{"formula": "Ti2Pt", "sg": "I4/mmm, #139", "xc": "rev-vdW-DF2", "bulk modulus [GPa]": 169}
{"formula": "La2Cu2GeSn", "sg": "P-6m2, #187", "xc": "DFT-PBEsol", "bulk modulus [GPa]": 79}
{"formula": "ScPt2Zn3", "sg": "P6/mmm", "xc": "HISS", "bulk modulus [GPa]": 144}
{"formula": "Pd3Mg2In", "sg": "P-3m1, #164", "xc": "DFT-PBEsol", "bulk modulus [GPa]": 119}
{"formula": "ordered Zr0.5Ti1.5Pd", "sg": "Amm2, #38", "xc": "EAM (force field)", "bulk modulus [GPa]": 143}
{"formula": "ZnTlAlS4", "sg": "I-4, #82", "xc": "DFT-PBEsol", "bulk modulus [GPa]": 40}
{"formula": "Ti2TaBi", "sg": "P4/mmm", "xc": "PET-OMat-S (machine-learned potential)", "bulk modulus [GPa]": 117}
{"formula": "MoP2", "sg": "C2/m, #12", "measured": "MoP2 (Cmc21): bulk modulus = 238 GPa (equation-of-state fit to compression data)", "xc": "PET-OMAD-S (machine-learned potential)", "bulk modulus [GPa]": 179}